Calculated properties

ordered PbTe0.25S0.75 (space group Pm-3m, #221); PET-OMat-S (machine-learned potential); G_H 24.02 GPa; Young's modulus (Voigt–Reuss–Hill average) 61.60 GPa; ν (Hill average) 0.282; isotropic aggregate V_P 3.263 km s⁻¹; polycrystalline transverse sound velocity 1.798 km s⁻¹; Θ_D (elastic) 193.3 K
ordered In0.25Ga0.75S (space group P3m1, #156), Zn_Ga (site 1 of 3), 1 in every 12 substituted; PBE+D3(BJ) (remark: doubtful: the moment doesn't fit the electron count, so bands are partly filled on this k-mesh); net spin magnetisation per cell 0.562 Bohr magnetons; highest spin magnetic moment among all atomic sites 0.052 Bohr magnetons
calcium titanium sulfide (CaTi2S4) (space group P2/m, #10), Pb_Ti (site 2 of 2), 25% Pb doping; r2SCAN; near-Fermi-level density of states (DOS, window half-width ≈ 0.4 eV) 0.397 states/eV per atom
Zn2SSe (space group P3m1), P substituting for Se (site 3 of 3), 16.7% P; r2SCAN (remark: doubtful: the moment doesn't fit the electron count, so bands are partly filled on this k-mesh); calculated largest E_g near the Fermi energy 0.815 eV; calculated ε(lowest unoccupied) − ε(highest occupied) 0.000 eV
ordered Sc0.5In0.5N (space group Pmmn, #59), (010) surface, slab thickness = 9.1 Å; PBEsol; E_surf 1.0 J/m2
intermetallic CoNi3 (space group P63/mmc, #194), (0001) surface, slab thickness = 8.0 Å; PBEsol; average nearest-neighbour interatomic distance 2.410 angstrom; slab thickness d between the centres of the outermost atoms 5.937 angstrom; closest atom–atom distance 2.403 angstrom
Sb2 Te3, Bi_Te (6-fold site) in a sheet, -0.5% in-plane biaxial strain, 16.7% Bi doping; LDA; workfunction 5.0 eV
ordered In0.5Al0.5P0.5Sb0.5 (space group Pmm2, #25), Pb_In, 1 in every 8 substituted; PBE; unit cell dimension a 4.240 angstrom; b-axis lattice constant 4.365 angstrom; cell parameter along the c axis 6.123 angstrom; average nearest-neighbor distance at the 4-coordinate dopant site 2.854 angstrom; relative variation of the volume per atom 1.311 %
Ag2 C1 O3 (space group P21/m, #11), (001) surface, slab thickness = 14.8 Å; LDA; EA 5.6 eV
magnesium zinc oxide (Mg2ZnO3) (space group Immm, #71), H_O (site 1 of 2), 1 in every 15 substituted; PBEsol+D3(BJ) (remark: doubtful: it includes the strain energy of another functional's geometry); substitution energy E_sub 6.6 eV
intermetallic Mn3Sn (space group P63/mmc, #194), (0001) surface, slab thickness = 4.3 Å; PBE; near-Fermi-level density of states (DOS, window half-width ≈ 0.2 eV) 1.098 states/eV per atom; spin polarisation near the Fermi level -55.61 %; highest spin magnetic moment among all atomic sites 3.246 Bohr magnetons
CuPt-ordered InGaP2 (space group R3m), (11-20) surface, 4.0 Å film; rSCAN; EA 3.7 eV
niobium sulfide (NbS2) (space group R-3m, #166), 2D form, 4L; r2SCAN+rVV10; near-Fermi-level density of states (DOS, window half-width ≈ 0.2 eV) 0.547 states/eV per atom
Hf2S3Se (space group P3m1), Lu substituting for Hf (next to 6 S), 1 in 8; PBE+D3(BJ); calculated largest E_g near the Fermi energy 0.458 eV; calculated ε(lowest unoccupied) − ε(highest occupied) 0.000 eV
B1 Cs1 Se3 (space group P21/c, #14); PBE; closest atom–atom distance 2.054 angstrom
B1 ZrC, (001) surface, slab thickness = 18.8 Å; PBEsol; near-Fermi-level density of states (DOS, window half-width ≈ 0.2 eV) 0.139 states/eV per atom
fluorite-type CoSi2 (space group Fm-3m, #225), (111) surface, slab thickness = 9.3 Å; PBEsol (remark: doubtful: it includes the strain energy of another functional's geometry); E_surf 1.8 J/m2
tin germanide (Sn4Ge3) (space group C2/m, #12), (001) surface, slab thickness = 6.2 Å; PBE (remark: doubtful); near-Fermi-level density of states (DOS, window half-width ≈ 0.2 eV) 0.353 states/eV per atom
hexagonal Ag2O, (10-10) surface, slab thickness = 11.1 Å; MACE-MPA-0 (machine-learned potential); E_surf 0.8 J/m2
titanium molybdenum nitride (TiMoN2) (space group P-6m2, #187); SevenNet-l3i5 (machine-learned potential); volume 10 Å³ per atom
PtPdSi (space group I-4m2), Au substituting for Pt, 1 in 8; MS2 (remark: doubtful: it includes the strain energy of another functional's geometry); substitution energy E_sub 1.4 eV
tantalum tungsten molybdenum phosphide (TaWMo2P4) (space group Amm2, #38), V_Mo^0 (site 2 of 2), 24-atom cell, μ_i = μ_i(pure element); PBEsol; E_form 2.4 eV
Li4C2PN3 (space group Amm2), (110) surface, 8.0 Å film; PBE; EA 1.8 eV
rutile GeO2 (space group P42/mnm, #136); PET-MAD-S 1.6 (machine-learned potential); volume 9 Å³ per atom [expt.: volume = 9.21 Å³/atom (diffraction)]